Q: What does DFT (r2SCAN) give for HfZr2O in Pnna, no. 52?
A: The V/N is 18 Å³/atom.

Task: estimate the DFT (r2SCAN) result for Hf5O2N5 in C2/m.
Answer: mass per unit volume 11.88 g/cm^3, decomposition energy (negative if stable) 56 meV/atom, E_coh per atom 7.49 eV/atom and density of states at the Fermi level 0.08 per eV per atom

Q: What does r2SCAN+rVV10 give for Ga4SnAs2S in I-42m, no. 121?
A: The mass per unit volume is 5.10 g/cm^3, the decomposition energy (negative if stable) is 66 meV/atom and the E_coh per atom is 3.43 eV/atom.

Task: estimate the DFT (r2SCAN) result for He at an interstitial site in ErNi4In in F-43m, no. 216 (remark: 4f moments left out).
Answer: binding energy of a single interstitial He atom -3.59 eV, relaxation volume Ω_rel of an interstitial helium atom 9.0 Å3 and change in total magnetic moment of the cell on adding one He atom 0.00 μ_B

Task: estimate the hybrid DFT (HSE06) result for tricalcium aluminate in I4/mmm, no. 139.
Answer: calculated band gap 4.2 eV

Q: What does DFT (r2SCAN) give for the Y3Sn4 (114) surface in Cmcm, no. 63?
A: The specific surface energy is 0.9 J/m².

Task: estimate the DFT (r2SCAN) result for scandium oxide in R-3c, no. 167 (spin-restricted).
Answer: calculated band gap 4.8 eV
When Sc2O3 (Ia-3) is measured, the band gap is 5.7 eV.

Q: What does r2SCAN+rVV10 give for CrSi2-type HfSn2?
A: The Wulff shape elongation is 1.12, the flatness of the minimum-surface-energy crystal shape is 1, the Wulff area ratio A_{hkl}/A_total for the dominant form is 44 %, the mean surface energy of the equilibrium morphology is 1.379 J/m², the energy of formation of a 5 nm nanocrystal is -0.090 eV/atom and the Wadell sphericity of the Wulff polyhedron is 0.97.

Q: What does DFT (r2SCAN) give for the Ti2MoC2 (010) surface in C2/m, no. 12?
A: The E_vac − EF is 3.9 eV.

Task: estimate the DFT (r2SCAN) result for the Pd4AlSi (121) surface in Pmc21, no. 26.
Answer: specific surface energy 1.6 J/m²

Task: estimate the r2SCAN+rVV10 result for ZrGeTe4 in Cmc21.
Answer: mean surface energy of the equilibrium morphology 0.354 J/m²

Task: estimate the r2SCAN+rVV10 result for the neutral Cu vacancy in Li4CuAgGe2 in I-42d, no. 122.
Answer: change in total supercell magnetisation on introducing a vacancy 0.00 μ_B

Task: estimate the DFT (r2SCAN) result for Hf4GeSb7 in Pm, no. 6.
Answer: bulk modulus B 96 GPa

Task: estimate the r2SCAN+rVV10 result for MgSn(BO3)2 in R-3.
Answer: shear modulus 93 GPa and E 234 GPa

Q: What does DFT (r2SCAN) give for the Sr2HfS4 (001) surface in Pbca, no. 61?
A: The valence band maximum below the vacuum level is 4.9 eV.

Task: estimate the DFT (r2SCAN) result for InGaO2 in R-3m, no. 166.
Answer: V/N 13 Å³/atom

Q: What does DFT (r2SCAN) give for Hf2Ge in P-62m?
A: The mass per unit volume is 12.25 g/cm^3, the decomposition energy (negative if stable) is 45 meV/atom, the E_coh per atom is 6.21 eV/atom and the density of states at the Fermi level is 0.34 per eV per atom.

Task: estimate the DFT (r2SCAN) result for the neutral N vacancy in NdBN in Cmcm, no. 63 (N-rich growth conditions).
Answer: defect formation enthalpy ΔHf 3.1 eV

Task: estimate the DFT (r2SCAN) result for TaNb3C4 in Cmmm, no. 65.
Answer: bulk modulus B 319 GPa

Q: What does DFT (r2SCAN) give for Ba2IrO6 in Fm-3m, no. 225?
A: The maximum magnetic moment on an individual atom is 0.30 μ_B, the net magnetization is 0.07 T, the abs(P(EF)) is 62 % and the ferromagnetic stabilization energy relative to the lowest competing magnetic order is 7 meV per magnetic atom.

Q: What does DFT (r2SCAN) give for the Nb2Sn (001) surface in I4/mmm, no. 139?
A: The specific surface energy is 1.9 J/m².

Q: What does the study of adsorption in HSE06+D4 (starting from r2SCAN's structures) give for the Sr2Fe2O5 (012) surface in Fmmm, no. 69 (slab: large)?
A: The OH adsorption energy (HSE06+D4) is 0.07 eV.

Q: What does r2SCAN+rVV10 give for the Mg2SeS (11-20) surface in R3m, no. 160?
A: The specific surface energy is 0.7 J/m².

Task: estimate the r2SCAN+rVV10 result for strontium orthotellurate in P21/c, no. 14.
Answer: V/N 15 Å³/atom
Experimentally, Sr3TeO6 (P-1) has a volume of 14.36 Å³/atom (296 K, diffraction).

Q: What does DFT (r2SCAN) give for BaCu2Sb2 in P4/nmm?
A: The lowest energy change on exchanging the positions of two dissimilar atoms is 1.66 eV.

Q: What does hybrid DFT (HSE06) give for BaCdPF in P4/nmm, no. 129?
A: The p-type Fermi surface complexity factor calculated with the HSE06 hybrid functional is 3.1, the minimum effective mass of holes over all directions at the HSE06 level is 0.50 m0, the smallest HSE06-calculated vertical energy distance from the hole band to the next band near the VB edge is 0.05 eV, the assured p-type complexity factor at the HSE06 level is 3.1 and the assured hole DOS mass mdh calculated with the HSE06 hybrid functional is 1.61 m0.

Q: What does r2SCAN+rVV10 give for the Ac2OsO6 (011) surface in P21/c, no. 14?
A: The specific surface energy is 0.8 J/m².

Q: What does DFT (r2SCAN) give for Y4Ga3Si in Pmm2 (remark: the magnetic order is undecided)?
A: The magnetic moment is 0.2 μ_B/atom.

Task: estimate the r2SCANh result for Ag8Al7WO16 in P-3m1, no. 164.
Answer: V/N 11 Å³/atom

Task: estimate the r2SCAN+U result for Ba16PbCo15O48 in P-1.
Answer: V/N 14 Å³/atom

Q: What does DFT (r2SCAN) give for In2Ru2O7 in Fd-3m?
A: The mass per unit volume is 7.25 g/cm^3, the decomposition energy (negative if stable) is 49 meV/atom and the E_coh per atom is 4.83 eV/atom.

Q: What does r2SCAN+rVV10 give for the neutral Cd vacancy in Cd4TeSe3 in I-42m, no. 121?
A: The change in total supercell magnetisation on introducing a vacancy is 0.00 μ_B.